DFT results

* AsGaY₂N₄ (No. 6): MACE-MPA-0 (machine-learned potential) lowest optical phonon frequency at Γ (imaginary shown as negative) -39.94 cm^-1
* HfSi₅Ge₆ (No. 5): DFT (PBE) calculated lowest direct bandgap 0.527 eV
* ZrTa₂Ge₃ (No. 164): DFT (PBE) N(E) within ~0.2 eV of EF 0.531 states/eV per atom
* Ga₃PAs₂ (No. 156), [0001], [11̄00] shear strain component = +2.25%: GW (G0W0 from LDA) calculated band-gap energy 0.86 eV
* CaMgGe (No. 216): PBE+D3 harmonic mean of the directional hole effective masses 1.013 m0, Hill shear modulus 28.07 GPa, Hill-averaged Young's modulus 68.17 GPa, C11 91.62 GPa, C12 13.80 GPa
* CuFe₇C₂ (No. 123): PET-OMat-S (machine-learned potential) cell volume per atom 10.7 A^3/atom
* Hf5Pt3Si8 (Pm): PET-OMAD-S (machine-learned potential) lowest optical phonon frequency at Γ (imaginary shown as negative) 37.15 cm^-1
* La₂RuAlO₆ (No. 123), at p = 4 GPa: DFT (PBE) cell parameter a 5.502 Å, c-axis lattice parameter 3.817 Å, crystallographic density Dx 7.211 g cm⁻³, average nearest-neighbor distance 2.052 Å
* Ge11Sn (P3m1): DFT (PBE) C44 33.30 GPa
* pyrargyrite (Ag3SbS3) (R3c), at 2 GPa: r2SCAN meta-GGA lowest optical phonon frequency at Γ (imaginary shown as negative) 15.97 cm^-1, average high-frequency dielectric constant 8.773, static refractive index n(0) averaged over directions 2.962 [experimental value: Ag3SbS3 (pyrargyrite, R3c) at ambient pressure: refractive index = 3.1 (at 589 nm)]
* PdCuSn8 (C222): MACE-MPA-0 (machine-learned potential) cell volume per atom 24.6 A^3/atom
* ordered Ta₀.₂Nb₀.₈As (No. 12): optB88-vdW calculated band-gap energy 0.00 eV
* Sc₂BiSbSe₄Te₂, ultrathin sheet, +1% in-plane biaxial strain: PET-OMat-S (machine-learned potential) energy relative to the unstrained structure 1.604 meV atom⁻¹, average in-plane stress σ2D (+ tensile, − compressive) 0.889 N/m
* gamma′-Fe₂Ni₂N, +1.2% equibiaxial strain in (001): DFT (PBE) relative change in the (001) interplanar spacing -0.790 %
* 2H-CuScO2 (P63/mmc): PET-MAD-S 1.6 (machine-learned potential) C44 24.35 GPa, VRH Poisson's ratio 0.340, polycrystalline longitudinal sound velocity 6.847 km s⁻¹, polycrystalline shear wave velocity 3.374 km s⁻¹, elastic Debye temperature θD 483.3 K
* GeHf₂O₆ (No. 21), +1% equibiaxial strain in (100): DFT (PBEsol) energy relative to the unstrained structure 1.093 meV atom⁻¹, mean in-plane normal stress in the tension-positive convention 0.820 GPa
* zinc-blende HgSe (F-43m), +1.2% biaxial strain in the (111) plane: PBEsol+D3(BJ)-ATM (remark: without LO-TO splitting) highest-frequency Γ mode without LO–TO splitting 129 cm^-1 [experimental value: unstrained HgSe (F-43m): highest zone-centre phonon = 133 cm⁻¹ (90 K, Raman scattering)]
* B20 nickel monosilicide: optB86b-vdW N(E) within ~0.2 eV of EF 0.339 states/eV per atom
* ordered Hf₀.₅Zr₀.₅GeO₄ (No. 115): SevenNet-l3i5 (machine-learned potential) lowest optical phonon frequency at Γ (imaginary shown as negative) -90.04 cm^-1
* HfZrNbN₃ (No. 44): DFT (PBEsol) N(E) within ~0.2 eV of EF 0.324 states/eV per atom
* Sc5AlN6 (C2/m), +2% biaxial strain in the (001) plane: SCAN calculated band-gap energy 0.51 eV
* ordered Ba₀.₅Ca₀.₅TiO₃ (No. 225): DFT (PBEsol) cell volume per atom 12.0 A^3/atom
* TiSiO₄ (titanium orthosilicate) (No. 65): PBE+U cell volume per atom 9.5 A^3/atom
* ordered Ga₀.₂₅Al₀.₇₅N (No. 156): HSE06 hybrid DFT calculated band-gap energy 4.51 eV [experimental value: Ga0.25Al0.75N (alloy, wurtzite, P63mc): band gap = 5.25 eV (film, 300 K, deep-UV photoluminescence)]
* Cu₁₂Sn₃Sb (No. 25): PET-OMat-S (machine-learned potential) formation energy 0.02 eV per atom
* rock-salt InSe (Fm-3m): DFT-LDA cell volume per atom 24.5 A^3/atom
* hexagonal-diamond Ge (P63/mmc): DFT (PBEsol) cell volume per atom 23.0 A^3/atom [experimental value: Ge (Fd-3m): volume = 22.64 Å³/atom (298 K, diffraction)]
* AlN (aluminium nitride): PET-MAD-S 1.6 (machine-learned potential) cell volume per atom 10.4 A^3/atom [experimental value: volume = 10.43 Å³/atom (diffraction)]
* TaVSi4 (P2), -1% biaxial strain in the (100) plane: DFT-LDA calculated band-gap energy 0.00 eV
* paraelectric LiNbO3 (R-3c), +1% biaxial strain in the (0001) plane, other dimensions held: PET-MAD-S 1.6 (machine-learned potential) energy relative to the unstrained structure 2.213 meV atom⁻¹, mean in-plane normal stress in the tension-positive convention 3.237 GPa
* cubic hafnium dioxide: HSEsol calculated band-gap energy 5.37 eV [experimental value: HfO2 (phase not stated): band gap = 6.0 eV (gate oxide)]
* Ti2WMoAl12 (I4/mmm), at 3 GPa: PET-MAD-S 1.6 (machine-learned potential) cell volume per atom 14.7 A^3/atom